Crystal	Space group	Case	Method	Remark	Result	expt.
tiemannite (mercuric selenide)	-	-0.5% uniaxial strain along [111]	r²SCAN	without LO-TO splitting	highest phonon wavenumber at q = 0 (without LO–TO splitting) 116 cm-1	unstrained HgSe (F-43m): highest zone-centre phonon = 132 cm⁻¹ (far-infrared reflectivity)
ScSi2TaO8	I-4	-	PET-OMAD-S (machine-learned potential)	-	bulk modulus K 237 GPa	-
Na6O2S	P-31m, trigonal	-	r²SCAN	-	⟨ε_∞⟩ 3.183; zero-frequency electronic refractive index (directional average) 1.784	-
MgRhZn	Amm2	+2% biaxial strain in the (100) plane	PET-OMAD-S (machine-learned potential)	-	volume 15 A^3/atom	-